Computed values

According to r2SCAN, Ca2H3Br in P-3m1, #164 has a vibrational contribution to the free energy at 50 K of 95 meV/atom, a vibrational contribution to the free energy at 100 K of 92 meV/atom, a vibrational contribution to the free energy at 200 K of 81 meV/atom, a vibrational contribution to the free energy at 298 K of 64 meV/atom, a vibrational contribution to the free energy at 600 K of -20 meV/atom and a vibrational contribution to the free energy at 1000 K of -182 meV/atom. At the r²SCAN+SOC level, Ca2MgAsP in Cmc21 shows an undoped Seebeck coefficient at 900 K of -456 μV K⁻¹. At the HSE06+SOC level, holes in GaPtNb in F-43m, #216 shows a Seebeck coefficient at 600 K and a carrier concentration of 1e+18 cm⁻³ of 587 μV K⁻¹, a Seebeck coefficient at 600 K and a carrier concentration of 1e+19 cm⁻³ of 394 μV K⁻¹, a Seebeck coefficient at 600 K and a carrier concentration of 1e+20 cm⁻³ of 228 μV K⁻¹ and a Seebeck coefficient at 600 K and a carrier concentration of 1e+21 cm⁻³ of 100 μV K⁻¹. At the HSE06+SOC level, electrons in zinc metasilicate ilmenite shows a maximum S²σ/τ at 300 K of 2.5 ×10¹⁰ W/(m K² s), a maximum S²σ/τ at 600 K of 7.0 ×10¹⁰ W/(m K² s) and a maximum S²σ/τ at 900 K of 13 ×10¹⁰ W/(m K² s). According to r²SCAN+SOC, holes in BeMgTe2 in P-4m2, #115 has a Seebeck coefficient at 300 K and a carrier concentration of 1e+18 cm⁻³ of 406 μV K⁻¹, a Seebeck coefficient at 300 K and a carrier concentration of 1e+19 cm⁻³ of 223 μV K⁻¹, a Seebeck coefficient at 300 K and a carrier concentration of 1e+20 cm⁻³ of 110 μV K⁻¹ and a Seebeck coefficient at 300 K and a carrier concentration of 1e+21 cm⁻³ of 45 μV K⁻¹. According to r²SCAN+rVV10, CuPt-ordered GaInAs2 in R3m, #160 (at 300 K) has a frequency at which the normalised accumulated lattice thermal conductivity reaches 50% of 45 cm⁻¹ and a frequency at which the normalised accumulated lattice thermal conductivity reaches 90% of 101 cm⁻¹. At the r2SCAN level, Zr5Sb3S in P63/mcm, #193 (at 600 K) shows a frequency at which the normalised accumulated lattice thermal conductivity reaches 50% of 67 cm⁻¹ and a frequency at which the normalised accumulated lattice thermal conductivity reaches 90% of 167 cm⁻¹. According to r²SCAN+U, Bi2ZnMnO6 in R3 (at 300 K) has an intragrain lattice thermal conductivity along a for a grain size of 100 nm of 2.1 W/mK, a κ_L along b in a single 100 nm grain of 2.1 W/mK and a c-axis lattice thermal conductivity of a single 100 nm grain of 1.9 W/mK. At the r²SCAN+SOC level, electrons in LiInSiO4 in Pnma shows a maximum S²σ/τ at 300 K of 2.7 ×10¹⁰ W/(m K² s), a maximum S²σ/τ at 600 K of 7.5 ×10¹⁰ W/(m K² s) and a maximum S²σ/τ at 900 K of 14 ×10¹⁰ W/(m K² s). At the r2SCAN level, Cr2AlC in R3m shows a linear thermal expansion coefficient α_a at 300 K of 9.5 ppm/K, a thermal expansion coefficient along the b axis at 300 K of 9.5 ppm/K and a linear thermal expansion coefficient along the c axis at 300 K of 9.4 ppm/K. In experiments on Cr2AlC (P63/mmc), the linear thermal expansion coefficient is 12 10⁻⁶/K (along c, 298 to 1073 K, X-ray diffraction). In experiments on Cr2AlC (P63/mmc), the linear thermal expansion coefficient is 12.8 10⁻⁶/K (powder, in the basal plane, 298 to 1073 K, high-temperature X-ray diffraction). According to r2SCAN, Cu2HgSnS4 in I-42m has a combined compliance S11 + S12 (0 K) of 14.2 1/TPa, a 0 K compliance matrix element S13 of -9.55 1/TPa and a 0 K compliance matrix element S33 of 24.1 1/TPa. At the r2SCAN level, ZnBiO3 in R3, #146 shows a wavenumber of the most intense infrared band of 244 cm⁻¹, an infrared intensity I_IR of the strongest IR-active phonon of 1155 km/mol, a sum of IR intensities of 4050 km/mol and a highest polar LO phonon frequency of 587 cm⁻¹.